Calculated properties

formula; space group; theory; result; expt.
C1 Fe1 O7 S1; P1̄, #2; r2SCAN+U+rVV10; "gap slope with pressure -34.0 meV/GPa; calculated gap slope with log volume 0.83 eV; calculated least direct gap slope with log volume 0.81 eV; log moment slope with log volume 0.04; hydrostatic bulk modulus 24.3 GPa"; -
S1 Se1 Sn1 Sr1; Pmm2, #25; r2SCAN+rVV10; "gap slope with pressure -72.5 meV/GPa; calculated gap slope with log volume 3.17 eV; calculated least direct gap slope with log volume 3.26 eV; hydrostatic bulk modulus 43.7 GPa"; -
aluminium oxide; R3̄, #148; DFT-r2SCAN; "gap slope with pressure 49.1 meV/GPa; calculated gap slope with log volume -10.2 eV; calculated least direct gap slope with log volume -10.8 eV; hydrostatic bulk modulus 207 GPa"; Al2O3 (R-3c): bulk modulus = 255 GPa
Na2ZnBr4; Pnma; r2SCAN+rVV10; "gap slope with pressure 31.0 meV/GPa; calculated gap slope with log volume -0.55 eV; calculated least direct gap slope with log volume -0.55 eV; hydrostatic bulk modulus 17.8 GPa"; -